DFT results

W2NbGe6 (space group C222, no. 21) by GGA-PBEsol → density of electronic states g(E) within roughly 0.2 eV on either side of the Fermi level 0.339 states/eV per atom
InGa4As2Sb3 (space group R3m), +3% biaxial strain in the (0001) plane by GGA-PBEsol → volume 29 Å^3/atom
Fe2Mn (space group C2/m, no. 12) by GGA-PBEsol (remark: doubtful) → formation energy per atom 0.0 eV atom⁻¹
Cr7CaO12 (space group Im-3, no. 204) by PBE+U → magnetization M 1.0 μB per atom
ordered HgS0.75Te0.25 (space group P3m1, no. 156) by Stillinger-Weber (force field) → softest optical mode frequency at q = 0 (negative if unstable) 31.52 1/cm
C15 TaV2 (space group Fd-3m), on the lattice of HfV2 by GGA-PBEsol → average nearest-neighbor distance ⟨dNN⟩ 2.706 Å, average of the 16 shortest interatomic distances from the Ta site 3.033 Å
4H-SiC, -2.4% equibiaxial strain in (0001) by GGA-PBE → softest optical mode frequency at q = 0 (negative if unstable) 190.1 1/cm, average high-frequency dielectric constant 7.048 [experiment: unstrained SiC (4-layer polytype, P63mc): electronic permittivity 6.56 (in the basal plane, long-wavelength limit of Cauchy fit to measured indices)]
Ba3ZrTi2O9 (space group Pmm2), +3.38% shear strain between [010] and [100] by GGA-PBE (remark: doubtful: the cell may not be fully relaxed) → average nearest-neighbor distance ⟨dNN⟩ 2.126 Å, shortest Ti nearest-neighbour distance 1.811 Å, longest Ti–neighbour distance in the first coordination sphere 2.064 Å
MoSeO4 (space group P2/m, no. 10), under 7.5 GPa pressure by LDA → density of electronic states g(E) within roughly 0.4 eV on either side of the Fermi level 0.451 states/eV per atom, largest local magnetic moment (spin contribution) 0.910 Bohr magnetons
PtNiPdFe (space group P4/mmm, no. 123) by rSCAN → calculated band gap 0.0 eV
ordered Al0.5Ga0.5P (space group Pmm2, no. 25) by SevenNet-l3i5 (machine-learned potential) → volume 21 Å^3/atom
CaNi5 (space group P6/mmm) by GGA-PBEsol → density of electronic states g(E) within roughly 0.2 eV on either side of the Fermi level 1.257 states/eV per atom, spin polarization near the Fermi level -51.89 %, largest local magnetic moment (spin contribution) 0.512 Bohr magnetons
ordered In0.875Al0.125As (space group P-42m, no. 111) by PET-OMat-S (machine-learned potential) → formation energy per atom -0.3 eV atom⁻¹
BaCoOSe (space group Cmcm), -1.2% biaxial strain in the (001) plane by GGA-PBEsol → density of electronic states g(E) within roughly 0.2 eV on either side of the Fermi level 0.619 states/eV per atom, spin polarization near the Fermi level -50.70 %, largest local magnetic moment (spin contribution) 2.201 Bohr magnetons, strain energy per atom 3.079 meV atom⁻¹, mean in-plane stress σ∥ (positive = tensile) -2.003 GPa
rock-salt ScP (space group Fm-3m, no. 225), under 8 GPa pressure by GGA-PBEsol → volume 17 Å^3/atom [experiment: ScP (Fm-3m) at ambient pressure: volume 18.74 Å³/atom (diffraction)]
Ga2MgO4 (space group R3m, no. 160) by GGA-PBE → calculated band gap 2.4 eV